CoMn3Ba2As4 in C2/m / r2SCAN / maximum atomic magnetic moment μ_max: 3.85 Bohr magnetons / magnetization: 0.00 T / abs((N_↑ − N_↓)/(N_↑ + N_↓)) at E_F: 0.0 %
CoTiO3 in R-3 / PBE / maximum atomic magnetic moment μ_max: 2.43 Bohr magnetons / magnetization: 0.00 T / min(E_non-FM) − E_FM: -6 meV per magnetic atom [measured: ordered moment 3.08 μB (ilmenite, for Co, 1.5 K, neutron powder diffraction)]
CrC2O4·2H2O in I222 / r²SCAN+U+rVV10 / maximum atomic magnetic moment μ_max: 3.16 Bohr magnetons / magnetization: 0.00 T / min(E_non-FM) − E_FM: -6 meV per magnetic atom
Cs2MnPdCl6 in P4/mmm / r²SCAN+U+rVV10 / maximum atomic magnetic moment μ_max: 4.44 Bohr magnetons / magnetization: 0.00 T / abs((N_↑ − N_↓)/(N_↑ + N_↓)) at E_F: 0.0 % / min(E_non-FM) − E_FM: -31 meV per magnetic atom
MoVFeO7 in P-1 / r²SCAN+U / maximum atomic magnetic moment μ_max: 3.86 Bohr magnetons / magnetization: 0.00 T / min(E_non-FM) − E_FM: -11 meV per magnetic atom
FeGd2C2Br in Amm2 / PBE / maximum atomic magnetic moment μ_max: 6.83 Bohr magnetons / magnetization: 0.00 T / abs((N_↑ − N_↓)/(N_↑ + N_↓)) at E_F: 0.0 % / min(E_non-FM) − E_FM: -27 meV per magnetic atom
CrAgS2 in R-3m / PBE / maximum atomic magnetic moment μ_max: 2.57 Bohr magnetons / magnetization: 0.00 T [measured: CrAgS2 (R3m): ordered moment 2.66 μB (for Cr, at 1.5 K, by neutron diffraction, on a powder)]
Fe2Na3S4 in I222 / r2SCAN / maximum atomic magnetic moment μ_max: 3.42 Bohr magnetons / magnetization: 0.00 T / min(E_non-FM) − E_FM: -197 meV per magnetic atom
Cr2NaO4 in C2/m / PBE / maximum atomic magnetic moment μ_max: 1.95 Bohr magnetons / min(E_non-FM) − E_FM: -20 meV per magnetic atom
AlFe8Mn3S16 in Pm / r2SCAN / maximum atomic magnetic moment μ_max: 3.96 Bohr magnetons / magnetization: 0.50 T / abs((N_↑ − N_↓)/(N_↑ + N_↓)) at E_F: 10 % / min(E_non-FM) − E_FM: -316 meV per magnetic atom
GaCuIr4Mn2 in R-3m / r2SCAN / maximum atomic magnetic moment μ_max: 3.50 Bohr magnetons / magnetization: 0.00 T / abs((N_↑ − N_↓)/(N_↑ + N_↓)) at E_F: 0.0 % / min(E_non-FM) − E_FM: -103.8 meV per magnetic atom
PdS2O7 in P2_1/c / r2SCAN / maximum atomic magnetic moment μ_max: 1.40 Bohr magnetons / magnetization: 0.00 T / min(E_non-FM) − E_FM: -9 meV per magnetic atom
Ir2U3Si4 in C2/m / r2SCAN / maximum atomic magnetic moment μ_max: 2.41 Bohr magnetons / magnetization: 0.00 T / abs((N_↑ − N_↓)/(N_↑ + N_↓)) at E_F: 0.0 % / min(E_non-FM) − E_FM: -26 meV per magnetic atom
Cu3FeGeS5 in P1 / r2SCAN / maximum atomic magnetic moment μ_max: 3.39 Bohr magnetons / magnetization: 0.00 T / min(E_non-FM) − E_FM: -36 meV per magnetic atom
CoSe in F-43m / r²SCAN+rVV10 / maximum atomic magnetic moment μ_max: 2.21 Bohr magnetons / magnetization: 0.00 T / min(E_non-FM) − E_FM: -204 meV per magnetic atom
OsRuBaO6 in P-6c2 / r2SCAN / maximum atomic magnetic moment μ_max: 1.28 Bohr magnetons / magnetization: 0.00 T